DFT results

Calculations on the (010) surface of InGaS3 (Cm) (7.7 Å film) with PBE+D3(BJ) yield an E_vac − E_CBM of 4.08 eV.
With DFT (PBEsol), we obtain for a (112̄0)-oriented InY₂AlN₄ surface (P3m1) (3.6 Å film) an E_vac − E_CBM of 2.31 eV.
Calculations on a (112̄0)-oriented Al₃P₂As surface (P3m1) (9.8 Å film) with PBE+D3(BJ) yield an E_vac − E_CBM of 4.66 eV.
Calculations on a (112̄0)-oriented BaAgAs surface (P6₃/mmc) (9.0 Å film) with DFT (r2SCAN) yield an E_vac − E_CBM of 2.73 eV.
With revTPSS, we obtain for a (112̄0)-oriented ordered Mg₀.₅Hg₀.₅Te surface (R3m) (4.6 Å film) an E_vac − E_CBM of 3.41 eV.
Calculations on the (100) surface of In5P2Sb3 (Imm2) (6.6 Å film) with DFT (r2SCAN) yield an E_vac − E_CBM of 4.42 eV.
With DFT (r2SCAN), we obtain for a (101̄0)-oriented film of CdSe (cadmium(II) selenide) (about 11 Å thick) an E_vac − E_CBM of 4.22 eV.
With hybrid DFT (HSE06), we obtain for a sheet of Si3H (with F for the outermost H) an E_vac − E_CBM of 5.57 eV.
Calculations on a (112̄0)-oriented KMgAs surface (P6₃mc) (4.5 Å film) with revTPSS yield an E_vac − E_CBM of 1.73 eV.
As measured, SiO2 (amorphous) has an electron affinity of 0.9 eV (298 K). Calculations on the (100) facet of stishovite (silicon(IV) oxide) (P4₂/mnm) (8.4 Å film) with RPBE yield an E_vac − E_CBM of 4.15 eV.
With hybrid DFT (HSE06), we obtain for an isolated sheet of Mo₃Se₂S₄ an E_vac − E_CBM of 4.00 eV.
With DFT (PBE), we obtain for a (100)-oriented Mg₃Zn₂HgO₆ surface (C2) (9.8 Å film) an E_vac − E_CBM of 4.62 eV.
Calculations on an isolated sheet of HfSn₃S₈ (C2/m) (1 layer) with DFT (PBE) yield an E_vac − E_CBM of 6.06 eV.
Measurements on GeSe (Pnma) find an electron affinity of 4.27 eV (ionisation energy less the band gap). Calculations on a (112̄0)-oriented rhombohedral germanium(II) selenide surface (15.7 Å film) with DFT (PBEsol) yield an E_vac − E_CBM of 4.29 eV.
With vdW-DF-cx, we obtain for a (001)-oriented Cs₂CdF₄ surface (I4/mmm) (7.4 Å film) an E_vac − E_CBM of 1.85 eV.
With DFT (r2SCAN), we obtain for the (001) facet of CdSb (cadmium monoantimonide) (Pbca) (8.5 Å film) an E_vac − E_CBM of 3.76 eV.
Calculations on a (001)-oriented orthorhombic strontium zirconium trioxide surface (Pnma) (8.6 Å film) with WC yield an E_vac − E_CBM of 2.26 eV.
Calculations on a (0001)-oriented 2H-germanium surface (13.4 Å film, hydrogen-capped) with hybrid DFT (HSE06) yield an E_vac − E_CBM of 4.03 eV.
Experiment gives SiC (4H, P63mc) an electron affinity of 3.1 eV. Calculations on an isolated sheet of SiC (carborundum) (P6̄m2) (2 layers) with rev-vdW-DF2 (remark: doubtful) yield an E_vac − E_CBM of 3.38 eV.
Calculations on a (001)-oriented Ir₂SbAsS₂ surface (P2₁) (5.9 Å film) with PBE0@PBE yield an E_vac − E_CBM of 4.12 eV.
With hybrid DFT (HSE06), we obtain for a (110)-oriented ordered PbS₀.₅Se₀.₅ surface (P4mm) (15.3 Å film) an E_vac − E_CBM of 3.48 eV.
With HSE06@PBE, we obtain for a (010)-oriented ordered Mg₀.₅Zn₀.₅O surface (Pmc2₁) (5.6 Å film) an E_vac − E_CBM of 3.09 eV.
With HSE06@PBE, we obtain for a sheet of AsN (Cmc21) (2 layers) an E_vac − E_CBM of 3.08 eV.
In the lab, InN (P63mc) shows an electron affinity of 5.8 eV (approximate value). With DFT (PBE), we obtain for the (101̄0) facet of InN (indium mononitride) (12.3 Å film) an E_vac − E_CBM of 4.67 eV.